First-principles data

1. Co$_2$Y$_2$Te (space group P$\bar{6}$m2, No. 187): HSEsol density of electronic states g(E) within roughly 0.2 eV on either side of the Fermi level 0.409 states/eV per atom, electron spin polarization in an energy window around E$_F$ 45.15 %, max. atomic spin moment m$_s$ 1.929 μB
2. KNaTl2Cl4 (space group P2/m), on the lattice of KNaTl2Br4: HSE06 calculated minimum direct energy gap 4.524 eV
3. YLiS$_2$ (space group P$\bar{3}$m1, No. 164): PBEsol static dielectric constant 21.2
4. Al$_2$GaAs$_2$Sb (space group Imm2, No. 44), +3.6% biaxial strain in the (010) plane: BEEF-vdW E$_{strained}$ − E$_{unstrained}$ 24.71 meV per atom, average in-plane stress (tensile positive) 4.078 GPa
5. Mg3Be3Se4Te2 (space group P3m1): r²SCAN lowest optical-branch frequency at the BZ center (negative for an imaginary mode) 28.80 cm^-1
6. Tl$_2$GeSeTe (space group P2$_1$/m, No. 11): PBEsol (remark: doubtful) mean clamped-ion dielectric constant 22.69, direction-averaged n(0) 4.764
7. GeSi$_5$ (space group I$\bar{4}$m2, No. 119), at 3 GPa: GLLB-SC calculated minimum direct energy gap 0.958 eV
8. Zn$_4$MoZr (space group F$\bar{4}$3m, No. 216), +0.5% biaxial strain in the (111) plane: LAK calculated E$_g$ 0.00 eV
9. Cu$_2$As (space group Immm, No. 71): LDA V/N 13.8 Å³ per atom; vs lab value: Cu2As (P4/nmm): volume = 14.21 Å³/atom (diffraction)
10. Mo$_9$W$_2$Nb (space group Immm, No. 71): r²SCAN+SOC V/N 15.9 Å³ per atom
11. MoTaTi$_2$C$_4$ (space group P2/m, No. 10): optB88-vdW V/N 10.5 Å³ per atom
12. ordered Sr$_{0.8}$Ba$_{0.2}$Te (space group I4/mmm, No. 139): mBEEF conduction-band effective mass 0.42 m0
13. RbBrF$_6$ (space group R$\bar{3}$m, No. 166), +3% biaxial strain in the (10-10) plane, other dimensions held: HSE06 nearest-neighbor distance averaged over all atoms 2.011 Å, distance from fluorine to the closest atom in its first coordination shell 1.861 Å, d$_{max}$ from F to its first coordination shell 1.864 Å
14. ordered SnS$_{1.5}$Te$_{0.25}$Se$_{0.25}$ (space group Cm, No. 8): rVV10 density of electronic states g(E) within roughly 0.4 eV on either side of the Fermi level 0.157 states/eV per atom, highest phonon frequency at q = 0 for the cell used in the calculation 294.6 cm^-1, ΔE$_{mix}$ vs. C2/m Sn$_2$S$_3$Se and C2/m Sn$_2$S$_3$Te 0.622 meV per atom
15. PbZnSeTe (space group P3m1), on the lattice of CdZnSeTe: HSE06 calculated minimum direct energy gap 1.306 eV
16. θ-MnN (space group I4/mmm, No. 139), +2.4% biaxial strain in the (001) plane, other dimensions held: PBEsol+DMFT calculated E$_g$ 0.00 eV